DFT (r2SCAN) predicts that NiCr2Te3 (R-3c) has a mean atomic volume of 21.9 Å³/atom. DFT (r2SCAN) predicts that MgTi3N4 (Pm-3m) has a mean atomic volume of 9.5 Å³/atom. As measured, Ti7O13 (P-1) has a volume of 10.52 Å³/atom (diffraction). r²SCAN+U predicts that Ti7O13 (P-1, No. 2) has a mean atomic volume of 10.7 Å³/atom. DFT (r2SCAN) gives thorium diboride (P6/mmm, No. 191) a mean atomic volume of 13.6 Å³/atom. r²SCAN+rVV10 gives scheelite-type barium tungstate (I41/a, No. 88) a mean atomic volume of 16.5 Å³/atom. r²SCAN+rVV10 predicts that Bi8Mo4O25 (P1, No. 1) has a mean atomic volume of 14.6 Å³/atom. DFT (r2SCAN) predicts that ZnPd3NiSr5 (Cmc21, No. 36) has a mean atomic volume of 27.8 Å³/atom. In the lab, Sc2O3 (Ia-3) shows a volume of 11.80 Å³/atom (diffraction). hybrid DFT (HSE06) predicts that scandia (Pna21, No. 33) has a mean atomic volume of 12.3 Å³/atom. DFT (r2SCAN) gives Au2Hf3C2 (R-3m, No. 166) a mean atomic volume of 15.7 Å³/atom. DFT (r2SCAN) gives Sc6BaSe9 (P-62m, No. 189) a mean atomic volume of 26.7 Å³/atom. r²SCAN+rVV10 gives Sn2Th3Ca4As8 (R-3m, No. 166) a mean atomic volume of 26.8 Å³/atom. r²SCANh gives Ni9O14 (P-1, No. 2) a mean atomic volume of 9.1 Å³/atom.